| Compound | Space group | System | Theory | Remark | Result | measured |
|---|---|---|---|---|---|---|
| Cu | I4/mmm, #139 | - | GGA-PBE | - | electronic density of states near the Fermi level (within about 0.2 eV) 0.311 states/eV per atom; mean Fermi speed 10.64 10⁵ m/s | - |
| L10 CoPt | P4/mmm | - | WC | - | electronic density of states near the Fermi level (within about 0.2 eV) 1.099 states/eV per atom; electron spin polarization in an energy window around E$_F$ -62.02 %; max. atomic spin moment m$_s$ 1.858 μ_B | ordered moment 1.7 μB (for Co, on a powder) |
| Si2CSn | R3m | at 4 GPa | DFT-LDA | - | electronic density of states near the Fermi level (within about 0.2 eV) 0.241 states/eV per atom; mean Fermi speed 10.61 10⁵ m/s | - |
| Fe4 In2 Nb1 Ta1 | R-3m, #166 | (0001) biaxial strain, ε = -1.2% | GGA-PBE | doubtful | electronic density of states near the Fermi level (within about 0.2 eV) 0.190 states/eV per atom | - |
| Fe2Pt2PdNi3 | Pmm2 | -1.5% uniaxial strain along [001] | GGA-PBEsol | - | electronic density of states near the Fermi level (within about 0.2 eV) 0.873 states/eV per atom; electron spin polarization in an energy window around E$_F$ -56.33 %; max. atomic spin moment m$_s$ 3.045 μ_B; elastic strain energy 1.702 meV per atom; uniaxial stress σ (positive in tension) -2.690 GPa | - |
| L12 Fe$_3$Ge | - | - | LDA (VWN) | - | electronic density of states near the Fermi level (within about 0.2 eV) 0.891 states/eV per atom; mean Fermi speed 2.162 10⁵ m/s; electron spin polarization in an energy window around E$_F$ -62.39 %; max. atomic spin moment m$_s$ 2.080 μ_B | ordered moment 2.2 μB (for Fe, magnetization and Mossbauer spectroscopy) |
| Al3 Co2 Fe1 Ni2 | I4mm, #107 | - | DFT-LDA | - | electronic density of states near the Fermi level (within about 0.2 eV) 0.689 states/eV per atom; electron spin polarization in an energy window around E$_F$ -28.95 %; max. atomic spin moment m$_s$ 2.621 μ_B | - |
| Si2 Ti1 Zr1 | Cmmm, #65 | - | r2SCAN+rVV10 | - | electronic density of states near the Fermi level (within about 0.2 eV) 0.517 states/eV per atom | - |
| La1 Rh1 Si3 | I4mm, #107 | - | GGA-PBEsol | - | electronic density of states near the Fermi level (within about 0.2 eV) 0.354 states/eV per atom | - |
| YNb3C3 | P-6m2 | -1.5% biaxial strain in the (0001) plane | GGA-PBE | - | electronic density of states near the Fermi level (within about 0.2 eV) 0.608 states/eV per atom; elastic strain energy 6.818 meV per atom; mean in-plane normal stress in the tension-positive convention -4.750 GPa | - |
| SnMoSe4 | P3m1 | - | GGA-PBEsol | doubtful | electronic density of states near the Fermi level (within about 0.2 eV) 0.297 states/eV per atom | - |
| PtNi3Al4 | P4/mmm | - | r²SCAN | - | electronic density of states near the Fermi level (within about 0.2 eV) 0.396 states/eV per atom | - |
| Br2 La1 P2 Ta1 | R-3m, #166 | - | rev-vdW-DF2 | doubtful: it relaxed to a cell whose proportions differ from the given one's by over 8% | electronic density of states near the Fermi level (within about 0.2 eV) 0.548 states/eV per atom | - |
| Ge1 Pt2 Si1 | Pmn2$_1$, #31 | - | AM05 | - | electronic density of states near the Fermi level (within about 0.2 eV) 0.244 states/eV per atom | - |
| Ga2AlN2Sb | P3m1 | - | rev-vdW-DF2 | - | electronic density of states near the Fermi level (within about 0.2 eV) 0.197 states/eV per atom | - |
| La2RuAlO6 | P4/mmm | at 6 GPa | DFT-LDA | - | electronic density of states near the Fermi level (within about 0.2 eV) 0.339 states/eV per atom | - |